{"compound": "Bi2SbTe3", "space_group": "P-3m1, no. 164", "system": "-2.4% biaxial strain in the (0001) plane", "method": "PBEsol", "mean atomic volume [A^3/atom]": 31}
{"compound": "ε-Cu3Sn", "space_group": "Pmmn, no. 59", "system": "-2.4% biaxial strain in the (001) plane", "measured": "unstrained Cu3Sn (Pmmn): volume 14.05 Å³/atom (diffraction)", "method": "r²SCAN+rVV10", "mean atomic volume [A^3/atom]": 14}
{"compound": "Al6N5P", "space_group": "P3m1, no. 156", "method": "PET-OMat-S (machine-learned potential)", "C44 [GPa]": 86.76}
{"compound": "L12 TiPt3", "method": "PBEsol", "Poisson's ratio (Voigt–Reuss–Hill average)": 0.297, "longitudinal acoustic velocity (polycrystalline average) [km s⁻¹]": 4.953, "polycrystalline transverse sound velocity [km s⁻¹]": 2.662, "Debye temperature from elastic wave velocities [K]": 360.4}
{"compound": "ScAlO3", "space_group": "R3m, no. 160", "method": "PBEsol", "lowest Γ-point phonon frequency excluding acoustic modes (imaginary reported as negative) [cm⁻¹]": 205.6}
{"compound": "TiPt2Se6", "space_group": "P-3m1, no. 164", "method": "r²SCAN+rVV10", "remark": "doubtful: it includes the strain energy of another functional's geometry", "ΔE_f [eV per atom]": -0.7}
{"compound": "AgAsS2", "space_group": "R-3, no. 148", "system": "+2% biaxial strain in the (0001) plane", "measured": "unstrained AgAsS2 (R-3): volume 21.44 Å³/atom (diffraction)", "method": "PET-MAD-S 1.6 (machine-learned potential)", "mean atomic volume [A^3/atom]": 22}
{"compound": "Na4SrS2F2", "space_group": "P4/mmm, no. 123", "method": "HSE06@PBE", "calculated smallest valence-to-conduction band gap at the same k-point [eV]": 2.743}
{"compound": "6H-SiC", "system": "started as P63mc (form 2)", "measured": "volume 10.36 Å³/atom (6-layer polytype, diffraction)", "method": "LDA", "mean atomic volume [A^3/atom]": 10}
{"compound": "Pt3SSe5", "space_group": "P3m1", "method": "PW91", "remark": "doubtful: it includes the strain energy of another functional's geometry", "ΔE_f [eV per atom]": -0.4}
{"compound": "CuInSTe", "space_group": "I212121, no. 24", "method": "PET-OMat-S (machine-learned potential)", "compression modulus [GPa]": 52}
{"compound": "ordered Ga0.25Al0.75N", "space_group": "P-43m, no. 215", "system": "at 8 GPa", "measured": "Ga0.25Al0.75N (alloy, wurtzite, P63mc): band gap 5.25 eV (film, 300 K, deep-UV photoluminescence)", "method": "GW (G0W0@PBE)", "calculated smallest valence-to-conduction band gap at the same k-point [eV]": 4.829}
{"compound": "NbSnS4", "system": "2D form", "method": "r²SCAN", "N(E) within ~0.2 eV of E_F [states/eV per atom]": 0.419}
{"compound": "W4SeS7", "space_group": "Cm", "method": "GFN1-xTB (tight binding)", "mean atomic volume [A^3/atom]": 17}
{"compound": "Fe4CoNi3", "space_group": "P4mm, no. 99", "system": "+2.4% biaxial strain in the (100) plane", "method": "PBEsol", "magnetization M [μB per atom]": 1.7}
{"compound": "LiAlO2", "space_group": "P41212, no. 92", "system": "+1.6% biaxial strain in the (001) plane, other dimensions held", "method": "rigid-ion Morse (force field)", "ΔE vs. the undeformed cell [meV/atom]": 3.669, "mean in-plane stress (negative in compression) [GPa]": 3.556}